Computed values

rutile ZnF2 in P42/mnm by LDA → isotropic shear modulus 34.7 GPa, isotropic Young's modulus 95.5 GPa, isotropic Poisson's ratio 0.376, elastic constant C11 138 GPa, elastic constant C12 120 GPa, elastic constant C13 109 GPa [experiment: shear modulus = 39.4 GPa, Poisson's ratio = 0.334 (rutile, 296 K, Hill average from single-crystal elastic constants, ultrasonic pulse), C11 = 125.5 GPa, C12 = 91.8 GPa, C13 = 83 GPa]
RbPb2Cl5 in P21/c by optB88-vdW → volume 28.3 Å³ per atom
CsCl-type CsBr in Pm-3m, #221 by PBE+D3 → energy of formation -1.83 eV per atom [experiment: formation enthalpy = -2.103 eV/atom (298 K)]
AlB2-type ZrB2 in P6/mmm by vdW-DF3-opt2 → energy of formation -1.05 eV per atom [experiment: formation enthalpy = -320.6 kJ/mol (298 K)]
spinel-type K2CdC4N4 by revPBE → lattice constant a 13.356 Å [experiment: a = 12.87 Å (H1_1 (spinel type), diffraction)]
EuGe2-type SrGe2 by r2SCAN → energy of formation -0.57 eV per atom
trirutile-type Ta2MgO6 by revPBE+D3 → electronic permittivity 5.04
SnZrS3 in Pnma, #62 by HSE06 → highest phonon at Γ with LO-TO splitting 342 cm⁻¹